[PBE] YAlO₃ (space group R32) (remark: doubtful: it includes the strain energy of another functional's geometry): ΔEf = -3.1 eV/atom; vs measured: YAlO3 (perovskite, Pnma): formation enthalpy = -1813.4 kJ/mol, or -3.7589 eV/atom (298 K)
[LDA] marcasite-type OsSb₂, (100) surface, 6.0 Å thick film: WF = 4.7 eV
[PET-OMat-S (machine-learned potential)] K4Na2Al2AsP3 (space group Cm): mean atomic volume = 26 A^3/atom
[HSE06@PBE] Zr₃HfSe₈ (space group Pmm2), 2D sheet, 1-layer slab (remark: doubtful): VBM depth below vacuum = 6.3 eV
[HSE06@PBE] RbF (space group Fm3̄m), (001) surface, 13.7 Å thick film: VBM depth below vacuum = 7.4 eV
[PBE] Nb₃Rh (space group Pm3̄n), neutral rhodium on the niobium site, Rh-rich limit, 32-atom supercell: energy of formation = -0.5 eV
[PBEsol] Hf, (101̄0)-cut slab, thickness ~11 Å, W replacing the outermost Hf atoms: density of electronic states g(E) within roughly 0.2 eV on either side of the Fermi level = 1.385 states/eV per atom
[PET-MAD-S 1.6 (machine-learned potential)] W₂MoSi₆ (space group C222): ΔEf = -0.3 eV/atom
[PBEsol] Au₃Zn (space group Pm3̄m): mean atomic volume = 16 A^3/atom; vs measured: Au3Zn (Cmce): volume = 16.26 Å³/atom (diffraction)
[LDA] CdO (space group F-43m), (110) surface, 10.7 Å film: VBM depth below vacuum = 6.1 eV
[PBEsol] ScCu3In2O6 (space group C2/m): lattice parameter a = 5.680 Å, lattice parameter b = 9.841 Å, c lattice constant = 6.022 Å
[r2SCAN] CoNiGeSi (space group Pmm2), (110) surface, 4.4 Å thick film: density of electronic states g(E) within roughly 0.2 eV on either side of the Fermi level = 0.860 states/eV per atom